Rb3PbF7 in Cm; r2SCAN+rVV10; largest Brillouin figure n⁷p²/ρv: 57.6 10⁻⁹ m² s/kg; change of the mean refractive index with pressure: 10.01 10⁻³ per GPa; largest stress-optic coefficient: 8.65 per TPa; largest acousto-optic figure of merit for longitudinal sound: 4.50 10⁻¹⁵ s³/kg
K2AuBi in Cmcm; DD-r2SCANH with spin-orbit coupling; excess of the least direct gap over the band gap by DD-r2SCANH: 0.21 eV
Cs$_{2}$Mg(TeO$_{3}$)$_{2}$ in R$\bar{3}$m; r2SCAN with spin-orbit coupling; spin splitting at the valence edge in r2SCAN: 0.000 meV; Rashba coefficient of the valence edge in r2SCAN: 0.00 eV Å; spin splitting at the conduction edge in r2SCAN: 0.000 meV; Rashba coefficient of the conduction edge in r2SCAN: 0.00 eV Å; valley splitting of the valence edge in r2SCAN: 0.000 meV
RaPb$_{2}$F$_{6}$ in Immm; HSE06; calculated least direct gap: 6.23 eV
Na2BeSiO4 in Cm; r2SCAN; volume: 11 Å³ per atom [measured: Na2BeSiO4 (Pca21): volume = 10.51 Å³/atom (diffraction)]
Zn3S4 in C2/c; r2SCAN; volume: 20 Å³ per atom
SrLuScO$_{4}$ in Cmc2$_{1}$; r2SCAN; electronic permittivity by r2SCAN: 4.08
PdPt$_{2}$S$_{6}$ in P$\bar{3}$m1, temperature: 300; Boltzmann equation in r2SCAN+rVV10; mean lattice thermal conductivity at 300 K by the Boltzmann equation in r2SCAN: 86.82 W/(m K)